Computed values

hexagonal zirconium mononitride (P63/mmc, hexagonal); r2SCAN-L; mean atomic volume 12.3 Å^3/atom [expt.: ZrN (Fm-3m): volume 11.99 Å³/atom (diffraction)]
orthorhombic Cu5Pt3 (Cmmm, orthorhombic); HISS; theoretical E_gap 0.00 eV